We ran r²SCAN on NbNi6Si (P4/mmm) and found that its V/N is 11 Å3/atom.
We ran r²SCAN+D3(BJ)-ATM on rhombohedral ordered CuIn0.5Ga0.5O2 (R-3m, #166) and found that its V/N is 12 Å3/atom.
We ran GGA-PBEsol on tetragonal copper zinc tin sulfide (Cu2ZnSnS4) (I-4, #82) (under 8 GPa pressure) and found that its V/N is 18 Å3/atom. As measured, Cu2ZnSnS4 (I-4) at ambient pressure has a volume of 20.02 Å³/atom (293 K, diffraction).
We ran GGA-PBEsol on rhombohedral CoAg (R-3m, #166) (under 6 GPa pressure) and found that its total magnetic moment per atom is 0.8 μ_B/atom.
When tetragonal Zr4Ti4CdAg3 (I4mm, #107) is calculated with rVV10, the electronic density of states near the Fermi level (within about 0.4 eV) is 0.986 states/eV per atom.
We ran GGA-PBEsol on tetragonal VFeNi2 (P4/mmm, #123) (remark: doubtful) and found that its electronic density of states near the Fermi level (within about 0.2 eV) is 0.800 states/eV per atom, its ⟨vF⟩ is 1.844 10⁵ m/s, its spin polarisation near the Fermi level is -86.67 % and its maximum atom-resolved spin moment is 1.456 Bohr magnetons.
We ran rev-vdW-DF2 on CrPSe4 (C2/m) and found that its V/N is 21 Å3/atom.
We ran HSE on CoCu3 (P4/nmm) (remark: doubtful: it includes the strain energy of another functional's geometry) and found that its formation enthalpy is 0.0 eV/atom.
We ran v2-sregTM on monoclinic V2Ti3Si4 (P21/c, #14) and found that its electronic density of states near the Fermi level (within about 0.4 eV) is 0.508 states/eV per atom.
When orthorhombic MnFeCo6 (Pmmm, #47) is calculated with BEEF-vdW, the total magnetic moment per atom is 1.5 μ_B/atom.
When tetragonal Ba4SbTe2F (I4/mmm, #139) is calculated with r²SCAN, the elastic constant C33 is 50.92 GPa, the elastic constant C44 is 11.83 GPa, the Poisson's ratio from the Hill-averaged bulk and shear moduli is 0.241, the vL (polycrystal) is 3.197 km/s, the polycrystalline transverse sound velocity is 1.867 km/s and the Debye temperature from elastic wave velocities is 178.9 K.
When tetragonal Pt4Ag3Sn (I4/mmm, #139) is calculated with SG4, the formation enthalpy is -0.2 eV/atom.
We ran HSE06+BSE on MgAl2HfO6 (P-3m1) and found that its reflectance R at λ = 589 nm is 9.113 % and its index of refraction at 589 nm is 1.865.
When a two-dimensional crystal of ordered Sb2S1.5Se1.5 (biaxial in-plane strain ε = +1%) is calculated with r²SCAN, the average nearest-neighbour interatomic distance is 2.543 Å, the thickness between the outermost atoms is 6.962 Å, the shortest Se–neighbor distance in the first coordination shell is 2.640 Å and the d_max from Se to its first coordination shell is 2.882 Å.
We ran r²SCAN on orthorhombic ScZr2NbC4 (Imma, #74) and found that its formation enthalpy is -0.9 eV/atom.
When monoclinic PbGeBr4 (P2/m, #10) is calculated with LDA, the bulk elastic modulus is 22 GPa.